Computed values

r2SCAN meta-GGA predicts that tetragonal Mn1 Ni1 (No. 129) has a largest atomic magnetic moment of 3.51 μB, a magnetic polarization J of 0.00 T, a Fermi-level spin polarization magnitude of 0.00 % and a ferromagnetic stabilization energy relative to the lowest competing magnetic order of -141 meV per magnetic atom.
r2SCAN+U gives Ni16CoSi7O32 (P1) a calculated density of 5.00 g/cm3 and a decomposition energy ΔE_d (compound minus competing phases) of 27 meV per atom.
r2SCAN meta-GGA predicts that hexagonal Ca1 Ni2 Rh3 (No. 191) has a bulk modulus B of 166 GPa.
r2SCAN meta-GGA gives orthorhombic ordered Mg0.5Zn0.5O (No. 59) a calculated density of 5.29 g/cm3 and a decomposition energy ΔE_d (compound minus competing phases) of 48 meV per atom.
r2SCAN+rVV10 predicts that orthorhombic As3 Be2 Sb1 Si1 Sn1 (No. 17) has a bulk modulus B of 71 GPa.
r2SCAN meta-GGA predicts that the trigonal Li24 Mg1 P4 Zn7 (20-21) surface (No. 156) (remark: perhaps lowered by a distortion) has an E_surf of 0.6 J m⁻².
r2SCANh predicts that triclinic Ag1 O48 Re1 Sr23 W7 (No. 2) has a calculated band gap of 2.5 eV.
r2SCANh predicts that triclinic Ca1 Mn7 O24 Y8 (No. 2) has a formation enthalpy of -3.1 eV atom⁻¹.
G0W0 from r2SCAN predicts that monoclinic Al2 Hg1 Li2 S5 (No. 5) (start: r²SCAN) has a lowest direct QP gap from one-shot GW starting from r2SCAN of 3.99 eV and a minimum direct gap minus fundamental gap from G0W0 on top of r2SCAN of 0.03 eV.
r2SCAN meta-GGA gives hexagonal Bi1 Li7 Se2 (No. 194) a magnetization M of 0.0 μB per atom.
a hybrid's calculation of manganese's light (HSE06 ΔSCF on r2SCAN+U's structure, scaled to measurement) predicts that trigonal Al14 Mg3 O24 (No. 164) has a Mn²⁺ emission energy of 2.34 eV.
r2SCAN meta-GGA gives the cubic Co1 Fe1 (110) surface (No. 227) a work function φ of 4.8 eV.
r2SCAN meta-GGA gives orthorhombic Ni1 Pt1 W1 (No. 40) a magnetization M of 0.0 μB per atom.
r2SCAN meta-GGA predicts that the trigonal Be8 Cu3 Si1 (0001) surface (No. 156) has an E_surf of 1.2 J m⁻².
PBE0 predicts that triclinic Ba23 Be1 O30 Sr6 (No. 1) has a magnetization M of 0.0 μB per atom.
r2SCAN+rVV10 gives cubic Na1 Sb1 Te3 Tl2 (No. 198) an area-weighted mean surface energy from the Wulff construction of 0.31 J m⁻², a proportion of the equilibrium particle surface occupied by the dominant facet type of 37 %, an equilibrium crystal shape (ECS) flatness of 1, a Wulff shape elongation of 1, a Wulff crystal sphericity of 0.95 and an E_f of a 5 nm nanoparticle of -0.355 eV atom⁻¹.